## RbLiCmO3 (Cmcm)
r²SCAN results
theoretical band gap: 0.00 eV

## CHLiO2 (C2/c)
r2SCAN+rVV10 results
theoretical band gap: 5.56 eV

## Sr2InTaO6 (P21/c)
HSE06 results
theoretical band gap: 5.88 eV
lab value: band gap = 3.84 eV (powder, diffuse reflectance)

## LaAu9In2 (R-3m)
r²SCAN results
theoretical band gap: 0.00 eV

## SrLa2Ag2Al7 (R-3m)
r²SCAN results
theoretical band gap: 0.00 eV

## LaAu2InSi (P4/nmm)
HSE06 results
theoretical band gap: 0.00 eV

## Ti5Si2C3 MAX phase
HSE06 results
theoretical band gap: 0.00 eV

## FeNiP4 (P2/m)
r²SCAN results
theoretical band gap: 0.00 eV

## Rb2BiTeO6 (R-3m)
r²SCAN results
theoretical band gap: 0.00 eV

## K4PaPu3S8 (R-3m)
HSE06 results
theoretical band gap: 0.00 eV

## cesium sesquioxide (P1)
HSE06 results
theoretical band gap: 0.00 eV

## SrScZrPt2 (I-4m2)
r²SCAN results
theoretical band gap: 0.00 eV

## In3Bi (I4/mmm)
r2SCAN+rVV10 results
theoretical band gap: 0.00 eV

## NiPt12O16 (P-1)
r2SCAN+U results
theoretical band gap: 0.00 eV

## C12OBr10 (P-1)
r2SCAN+rVV10 results
theoretical band gap: 2.59 eV

## MgSc2HfO6 (R3)
HSE06 results
theoretical band gap: 6.38 eV